DFT results

With r2SCAN+rVV10, we obtain for KNa2Au3Bi2 (space group R-3m) a calculated VBM–CBM gap of 0.00 eV.

Calculations on Mn2MgAs2 (space group P-3m1) with r2SCAN+rVV10 yield an enthalpy of formation of -0.54 eV atom⁻¹.

With r2SCAN, we obtain for Au3PtCa2Ba (space group Imm2) an enthalpy of formation of -0.84 eV atom⁻¹.

Calculations on V3Al2K3O12 (space group Ia-3d) with r2SCAN yield a density ρ of 3.48 g/cm^3, an energy above the convex hull of competing phases of 79 meV/atom and a cohesion energy of 5.54 eV atom⁻¹.

Calculations on ZrYN2 (space group R-3m) with r2SCAN yield a calculated VBM–CBM gap of 0.00 eV.

Experimentally, Si3N4 (Fd-3m) has a density of 4.012 g/cm³ (γ (cubic spinel), polycrystal). Experimentally, Si3N4 (hexagonal) has a cohesive energy of 5.93 eV per atom (atomization energy from thermochemical data at 298 K). Calculations on gamma-Si3N4 (space group Fd-3m) with r2SCAN yield a density ρ of 4.03 g/cm^3, an energy above the convex hull of competing phases of 161 meV/atom and a cohesion energy of 5.86 eV atom⁻¹.

With r2SCAN+rVV10, we obtain for LiMo2Te4F (space group P63/mmc) a density ρ of 6.67 g/cm^3, an energy above the convex hull of competing phases of 104 meV/atom and a cohesion energy of 3.99 eV atom⁻¹.

With r2SCAN, we obtain for aluminum tantalate (space group Pbcn) a calculated smallest valence-to-conduction band separation at the same k-point of 3.96 eV.

Calculations on Nb2BS MAX phase with r2SCAN yield a volume per atom of 14.2 A^3/atom.

Calculations on cesium trifluoride (space group R-3m) with G0W0 with the Bethe-Salpeter equation (from r2SCAN) yield a calculated G0W0+BSE optical gap of 1.85 eV, a lowest G₀W₀-BSE excitation energy at Q = 0 of 1.90 eV and a calculated exciton binding energy included in the optical gap of 4.57 eV.

Calculations on Li2CuP2 (space group P4/mbm) with r2SCAN yield a density ρ of 3.22 g/cm^3, an energy above the convex hull of competing phases of 46 meV/atom, a cohesion energy of 3.29 eV atom⁻¹ and an electronic DOS g(E_F) of 0.25 per eV per atom.

With r2SCAN, we obtain for HfRu3C (space group Pm-3m) a r2SCAN square-wire resistivity ρ (w = 8 nm, T = 300 K) of 38.5 μΩ·cm.

With optB86b-vdW, we obtain for AuAgCs2Cl6 (space group I4/mmm) a magnetization M of 0.00 μB per atom.

Calculations on SnAgCsF6 (space group P312) with HSE06 yield a calculated VBM–CBM gap of 4.64 eV.

With r2SCAN, we obtain for PtSr2N (space group Cmcm) a transport spin polarization (negative if minority spins dominate) of 0.0 %, a minimum directional plasma frequency of 0.67 eV, a ħω_p,max (r2SCAN) of 4.17 eV, a ρ × λ of 35.0 10⁻¹⁶ Ω m², a resistivity times electron mean free path along the axis where the product is smallest of 12.5 10⁻¹⁶ Ω m² and a ρ × λ (worst-case axis) of 364.6 10⁻¹⁶ Ω m².

Calculations on Na3NbSbO2(PO4)3 (space group Cc) with HSE06 yield a calculated VBM–CBM gap of 3.91 eV.

Calculations on La3Po4 (space group I-43d) with PBEsol, Reuss's bound at 300 K yield a PBEsol-calculated K_Reuss at 300 K of 49.1 GPa.

Calculations on rubidium germanium bromide (space group Pna21) with at 0 K, r2SCAN yield a maximum clamped Pockels coefficient r^S of 24.40 pm/V, a highest clamped EO figure of merit n³r of 181.4 pm/V and a clamped n³r/ε in the optimal direction (ε parallel to the applied field) of 21.00 pm/V.

With r2SCAN+rVV10, we obtain for K2TiP2 (space group Ibam) a calculated VBM–CBM gap of 0.66 eV.

Calculations on IrTe3 (space group P-31m) with r2SCAN with spin-orbit coupling yield a signed inversion gap at the r2SCAN level (positive if normal, negative if inverted) of 0.70 eV.

Calculations on La2H5 (space group P4/mmm) with r2SCAN+rVV10, from the Fermi surface yield a mean plasma frequency of 2.51 eV.

Calculations on Sr5Cu6ThO12 (space group P4/mmm) with r2SCAN+rVV10 yield a volume per atom of 14.0 A^3/atom.

Calculations on CoLiP (space group P4/nmm) with r2SCAN (remark: the magnetic order is undecided) yield a magnetization M of 0.14 μB per atom.

Calculations on Hg3I (space group Cmmm) with r2SCAN+rVV10 yield a second-highest principal plasma energy divided by the highest of 0.53.

Calculations on thallium antimonide (space group Fm-3m) with PBE yield a density ρ of 8.74 g/cm^3, an energy above the convex hull of competing phases of 208 meV/atom, a cohesion energy of 2.15 eV atom⁻¹ and an electronic DOS g(E_F) of 0.70 per eV per atom.

Calculations on ThLa2CaAs4 (space group P4/mmm) with r2SCAN yield a volume per atom of 28.5 A^3/atom.

Calculations on MgCsH3 (space group R-3m) with r2SCAN+rVV10 yield a density ρ of 3.27 g/cm^3, an energy above the convex hull of competing phases of -4 meV/atom and a cohesion energy of 2.28 eV atom⁻¹.

Experiment gives GaO(OH) (Pnma) a volume of 8.19 Å³/atom (diffraction). With r2SCAN, we obtain for alpha-gallium oxyhydroxide (space group Pnma) a volume per atom of 8.8 A^3/atom.

With HSE06, we obtain for NaHSe (space group P63mc) a calculated smallest valence-to-conduction band separation at the same k-point of 3.49 eV.

Calculations on Ga4Cr (space group Im-3m) with r2SCAN yield a density ρ of 6.26 g/cm^3, an energy above the convex hull of competing phases of -54 meV/atom, a cohesion energy of 3.07 eV atom⁻¹ and an electronic DOS g(E_F) of 0.08 per eV per atom.

Calculations on La4O5F2 (space group R-3m) with r2SCAN yield a frequency of the highest optical mode at q = 0 neglecting LO–TO splitting of 521 cm⁻¹, a position of the strongest Raman peak between 120 and 400 cm⁻¹ of 381 cm⁻¹, a Raman efficiency of the most intense line between 120 and 400 cm⁻¹ of 235.2 10⁻⁹ per cm and steradian, a Raman efficiency summed over all non-longitudinal modes between 120 and 400 cm⁻¹ of 377.6 10⁻⁹ per cm and steradian and an integrated intensity of the strongest Raman peak between 120 and 400 cm⁻¹ relative to the whole spectrum of 51 %.

Calculations on half-Heusler IrHfSb with r2SCAN yield an enthalpy of formation of -1.05 eV atom⁻¹.